Computed values

Calculations on Cr2Ni5Ir2 in P-1 with r²SCAN yield a theoretical band gap of 0.00 eV.
Calculations on KSrPd4 in F-43m with r²SCAN yield a theoretical band gap of 0.00 eV.
Calculations on Ti3Ru5P4 in Pm with r²SCAN yield a theoretical band gap of 0.00 eV.
With HSE06, we obtain for K3CeU2S6 in C2/m a theoretical band gap of 0.79 eV.
With r²SCAN, we obtain for YIrGa2 in Cmcm a theoretical band gap of 0.00 eV.
Calculations on ThPaPu2As4 in P2/m with HSE06 yield a theoretical band gap of 0.00 eV.
When Bi2Pd(SeO3)4 (P21/c) is measured, the band gap is 2.06 eV (powder, diffuse reflectance absorption edge). Calculations on Bi2Pd(SeO3)4 in P21/c with HSE06 yield a theoretical band gap of 3.87 eV.
With HSE06, we obtain for BiGaSeO6 in P-31c a theoretical band gap of 3.11 eV.
With r²SCAN, we obtain for La2Pd2Ga3 in C2/m a theoretical band gap of 0.00 eV.
With HSE06, we obtain for lithiophilite (lithium manganese(II) phosphate) a theoretical band gap of 5.35 eV.
With HSE06, we obtain for ReH6Cl12 in P-1 a theoretical band gap of 1.06 eV.
Calculations on Na2LaAcSe4 in P2/m with HSE06 yield a theoretical band gap of 2.90 eV.
With HSE06, we obtain for PbCu4(AsO4)3 in P-1 a theoretical band gap of 1.19 eV.
As measured, Bi12GeO20 (I23) has a band gap of 3.25 eV (photoconductivity). Calculations on Bi12GeO20 in I23 with GW (G0W0@r2SCAN) yield a theoretical band gap of 3.82 eV.
Calculations on Mg2Ge3O8 in C2/m with HSE06 yield a theoretical band gap of 5.32 eV.
With HSE06, we obtain for Ag5AsO6 in C2/m a theoretical band gap of 0.00 eV.
With HSE06, we obtain for AcSnF7 in P21 a theoretical band gap of 7.55 eV.
With r²SCAN, we obtain for CaGaF5 in P212121 a theoretical band gap of 6.96 eV.
Calculations on C12H14CuF3O2 in P-1 with HSE06 yield a theoretical band gap of 3.45 eV.
Calculations on TiPt3Zn2 in P-3m1 with r²SCAN yield a theoretical band gap of 0.00 eV.
Calculations on ZnAlPSe in R3m with HSE06 yield a theoretical band gap of 2.91 eV.
Calculations on TiSn4O10 in P-1 with HSE06 yield a theoretical band gap of 3.70 eV.
With GW (G0W0@r2SCAN), we obtain for cristobalite-type boron orthophosphate in I-4 a theoretical band gap of 11.25 eV.
Calculations on Cu2CdGeTe3S in Cm with HSE06 yield a theoretical band gap of 0.76 eV.
Calculations on BaCaTc2O8 in P-3m1 with r²SCAN yield a theoretical band gap of 0.28 eV.
Calculations on Na2PuS3 in C2/m with r²SCAN yield a theoretical band gap of 0.54 eV.
Calculations on La2Ag4Al5 in Immm with r²SCAN yield a theoretical band gap of 0.00 eV.
Calculations on V2O3F in Amm2 with HSE06 yield a theoretical band gap of 2.12 eV.
Calculations on AuInCr4S8 in F-43m with HSE06 yield a theoretical band gap of 0.95 eV.
With HSE06, we obtain for Cs2MgH4 in Pnma a theoretical band gap of 4.86 eV.
Calculations on Ra2ZnSb2 in Ibam with r2SCAN+rVV10 yield a theoretical band gap of 0.76 eV.
Calculations on Ba2MgSb2 in Cmc21 with HSE06 yield a theoretical band gap of 1.20 eV.